DFT results

At the WC level, AlGa3O6 in Cm (strained +1.5% in shear between [100] and [010]) shows a CBM effective mass of 0.26 mₑ.
At the GGA-PBEsol level, Na3ScF6 in Fm-3m shows a CBM effective mass of 0.60 mₑ.
According to LDA, LiYPCl in R3m (+0.75% biaxial strain in the (0001) plane) has a CBM effective mass of 0.78 mₑ.
At the GGA-PBEsol level, Cd4GeN8Si3 in P1 (in the Zn4Si3GeN8 lattice) shows a CBM effective mass of 0.34 mₑ.
At the GGA-PBE level, AlInO6Sc2 in R3 (-2% isotropic strain within the (0001) plane) shows a CBM effective mass of 0.47 mₑ.
At the GLLB-SC level, Hf3S4Se2 in P3m1 shows a CBM effective mass of 0.58 mₑ.
At the GGA-PBE level, AlInN4Sc2 in Cmmm (remark: doubtful) shows a CBM effective mass of 0.28 mₑ.
According to GGA-PBEsol, F2LuSe2Y in R-3m (+1.6% isotropic strain within the (0001) plane) has a CBM effective mass of 0.53 mₑ.
According to GGA-PBE, MoO6W in P42_12 (remark: doubtful: the gap is so narrow that the bands may be inverted) has a CBM effective mass of 0.15 mₑ.
According to r²SCAN, MgZn6O7 in C2/m (-1.2% uniaxial strain along [010]) has a CBM effective mass of 0.24 mₑ.
At the r²SCAN level, cubic rubidium fluorosilicate in Fm-3m shows a CBM effective mass of 0.54 mₑ.
According to GGA-PBEsol, Pb2ZrHfO6 in P4/mmm (remark: doubtful) has a CBM effective mass of 0.26 mₑ.
At the r²SCAN level, AlBN2 in Pmm2 (1.5 GPa) shows a CBM effective mass of 0.48 mₑ.
At the GGA-PBEsol level, MgO3Zn2 in Cm (+2.4% isotropic strain within the (100) plane) shows a CBM effective mass of 0.21 mₑ.
At the PBE+D3(BJ) level, In4Se3S in P3m1 shows a CBM effective mass of 0.08 mₑ.
At the PBE+D3(BJ) level, trigonal selenium (+2.4% isotropic strain within the (0001) plane) shows a CBM effective mass of 0.13 mₑ.
At the r2SCAN+D3(BJ) level, beta-silicon tetrabromide (ε_[001] = +0.75%, uniaxial) shows a CBM effective mass of 0.73 mₑ.
At the PBE+U level, Cu2O6PtW in R-3 (remark: doubtful: the gap is so narrow that the bands may be inverted) shows a CBM effective mass of 0.49 mₑ.
At the LDA level, GaIn3O6 in Cm (+0.8% isotropic strain within the (001) plane) shows a CBM effective mass of 0.16 mₑ.
According to SCAN, HfS4Ti in P2_1/m has a CBM effective mass of 0.51 mₑ.
According to LDA, Al2O6ScY in R3 has a CBM effective mass of 0.72 mₑ.
According to GGA-PBEsol, lanthanum yttrium oxide (LaYO3) in P3m1 (ε_[0001] = -0.75%, uniaxial) has a CBM effective mass of 0.98 mₑ.
According to GGA-PBEsol, cubic SrTiO3 in Pm-3m has a CBM effective mass of 0.54 mₑ. Experimentally, it has an electron mass of 1.5 mₑ (a cyclotron mass, at a low temperature, by quantum oscillations, on electron-doped single crystals).
According to r²SCAN, AlIn5Sb6 in P-4m2 (6 GPa) has a CBM effective mass of 0.07 mₑ.
According to GGA-PBEsol, baddeleyite-type titanium dioxide in P2_1/c (4 GPa) has a CBM effective mass of 1.62 mₑ. Experiment gives TiO2 (anatase, I41/amd) at ambient pressure an electron mass of 1 m_e (smallest effective mass, slightly oxygen-deficient).
According to GGA-PBEsol, HfO8Sn2Ti in I-42m has a CBM effective mass of 0.47 mₑ.
According to LDA, HfO4Sn in I4_1md (15 GPa) has a CBM effective mass of 0.36 mₑ.
At the GGA-PBE level, a 2D sheet of MoTe4W shows a CBM effective mass of 0.43 mₑ.
At the r²SCAN level, Sr2HfTiO6 in Pmm2 (+3% biaxial strain in the (001) plane) (remark: doubtful) shows a CBM effective mass of 1.08 mₑ.
According to GGA-PBE, MgCdZn2S4 in Pm (+3% biaxial strain in the (001) plane, other dimensions held) has a CBM effective mass of 0.17 mₑ.
At the r²SCAN level, Al6As3PSb2 in P3m1 shows a CBM effective mass of 0.17 mₑ.
At the revPBE level, elpasolite F6NaRb2Y shows a CBM effective mass of 0.54 mₑ.